Computed values

MoCrSb<sub>4</sub> (space group P2, no. 3) by DFT-PBE -> V/N 23.7 Å3/atom
luzonite Ga<sub>0.75</sub>Al<sub>0.25</sub>As, biaxially strained by -1.2% in the (001) plane by GFN1-xTB (tight binding) -> V/N 23.1 Å3/atom
ordered In<sub>0.5</sub>Ga<sub>0.5</sub>Se<sub>0.5</sub>Te<sub>0.5</sub> (space group R3m, no. 160), biaxially strained by +3% in the (0001) plane by PBE+D3(BJ) -> V/N 30.7 Å3/atom
Pt2AuAg (space group P2/m), -1.5% biaxial strain in the (001) plane by DFT-PBE -> V/N 16.3 Å3/atom
YNi2Si2 (space group I4/mmm), -0.8% uniaxial strain along [100] by DFT-PBEsol -> V/N 14.5 Å3/atom; vs experiment: unstrained YNi2Si2 (I4/mmm): volume = 14.97 Å³/atom (diffraction)
ZrSi<sub>3</sub>O<sub>8</sub> (space group R3m, no. 160), P = 1.5 GPa by PET-OMat-S (machine-learned potential) -> V/N 19.9 Å3/atom
hexagonal WO<sub>3</sub> (space group P6/mmm, no. 191) by DFT (LDA) -> V/N 14.8 Å3/atom; vs experiment: volume = 14.99 Å³/atom (diffraction)
ordered W<sub>0.75</sub>Mo<sub>0.25</sub>Ge<sub>0.25</sub>Si<sub>1.75</sub> (space group Imm2, no. 44), biaxially strained by +2.4% in the (001) plane by PET-OMat-S (machine-learned potential) -> V/N 14.4 Å3/atom
Rh (space group Fm-3m, no. 225), P = 10 GPa by CHGNet 0.3.0 (machine-learned potential) -> V/N 13.7 Å3/atom; vs experiment: Rh (Fm-3m) at ambient pressure: volume = 13.75 Å³/atom (diffraction)
CsGa<sub>7</sub> (space group R-3m, no. 166), under uniaxial strain of -1.5% in the [1-100] direction by PET-OMAD-S (machine-learned potential) -> V/N 22.3 Å3/atom; vs experiment: unstrained CsGa7 (R-3m): volume = 22.97 Å³/atom (diffraction)
Ti2NbN3 (space group P-3m1), +1.6% biaxial strain in the (0001) plane by DFT-PBEsol -> V/N 9.9 Å3/atom
Ga<sub>5</sub>AlP<sub>3</sub>As<sub>3</sub> (space group Pm, no. 6), biaxially strained by +2.4% in the (010) plane by DFT-PBE -> V/N 23.0 Å3/atom